DFT results

When perovskite RbMnF3 [#221] (geometry from r2SCAN plus rVV10 nonlocal correlation) is calculated with HSE06 (remark: on the structure from r²SCAN+rVV10, of the electrons alone, at long wavelengths), the n is 1.51 and the double refraction is 0.000. In experiments on it, the refractive index is 1.478 (at 589 nm).

When CuAu-type NbIr is calculated with LAK, the isotropic shear modulus is 98.3 GPa, the polycrystalline Young's modulus E is 261 GPa, the ν (polycrystalline) is 0.328, the single-crystal elastic constant C11 is 399 GPa, the single-crystal elastic constant C12 is 156 GPa and the single-crystal elastic constant C13 is 183 GPa. Experimentally, it has a Young's modulus of 268 GPa (L1_0).

When Ba9SrTi10O30 [P4] is calculated with revPBE+D3 (remark: of the electrons alone, at long wavelengths), the n is 2.45 and the double refraction is 0.158.

When rock-salt NaI is calculated with LAK, the isotropic shear modulus is 11.1 GPa, the polycrystalline Young's modulus E is 27.9 GPa, the ν (polycrystalline) is 0.260, the single-crystal elastic constant C11 is 37.3 GPa, the single-crystal elastic constant C12 is 10.4 GPa and the single-crystal elastic constant C13 is 10.4 GPa. In experiments on NaI (Fm-3m), the shear modulus is 8.56 GPa (rock salt, single crystal, 298 K, Hill average of single-crystal constants, ultrasonic pulse), the Young's modulus is 21.85 GPa (NaCl structure, polycrystal, 298 K, Voigt-Reuss-Hill average of single-crystal constants, from single-crystal elastic constants), the Poisson's ratio is 0.271 (rock salt, single crystal, 295 K, Hill average of single-crystal constants, ultrasonic pulse), the C11 is 30.3 GPa (NaCl type, single crystal, 298 K) and the C12 is 9.12 GPa (300 K).

We ran revPBE on cubic perovskite KMgF3 (remark: the highest polar mode's) and found that its TO phonon frequency at Γ is 379 cm-1.

When triclinic Hg7InS6Cl5 [#2] is calculated with PBEsol, the unit cell dimension a is 7.382 Å, the b lattice parameter is 10.523 Å, the c lattice constant is 13.733 Å, the α is 109.34 deg, the unit-cell angle β is 105.23 deg and the unit cell angle ∠(a, b) is 93.26 deg.

When NaCl-type UN is calculated with rev-vdW-DF2, the cell volume per atom is 14 Å^3/atom. As measured, it has a volume of 14.56 Å³/atom (diffraction).

We ran r²SCAN+rVV10 on dimorphite (As4S3) and found that its cohesion energy is 3.19 eV atom⁻¹.

When alpha-quartz-type GaAsO4 [#152] is calculated with vdW-DF3-opt2, the isotropic shear modulus is 21.0 GPa, the polycrystalline Young's modulus E is 53.1 GPa, the ν (polycrystalline) is 0.261, the single-crystal elastic constant C11 is 53.0 GPa, the single-crystal elastic constant C12 is 22.4 GPa and the single-crystal elastic constant C13 is 24.4 GPa. In experiments on GaAsO4 (P3121), the C11 is 59.3 GPa (by Brillouin spectroscopy, on a single crystal) and the C12 is 21.1 GPa (single crystal, Brillouin spectroscopy).

We ran LAK on double perovskite Ca3WO6 and found that its cell volume per atom is 13 Å^3/atom. Experiment gives Ca3WO6 (P21/c) a volume of 12.91 Å³/atom (diffraction).

We ran rev-vdW-DF2 on zinc-blende GaAs [F-43m] and found that its isotropic shear modulus is 41.1 GPa, its polycrystalline Young's modulus E is 101 GPa, its ν (polycrystalline) is 0.233, its single-crystal elastic constant C11 is 101 GPa, its single-crystal elastic constant C12 is 44.3 GPa and its single-crystal elastic constant C13 is 44.3 GPa. As measured, it has a shear modulus of 46.6 GPa, a Young's modulus of 116 GPa, a Poisson's ratio of 0.24, a C11 of 122.1 GPa (298 K) and a C12 of 53.8 GPa (zincblende, 300 K, recommended value).

We ran rVV10 on L12 NbRh3 and found that its unit cell dimension a is 3.926 Å. Measurements on it find a = 3.865 Å (L1_2).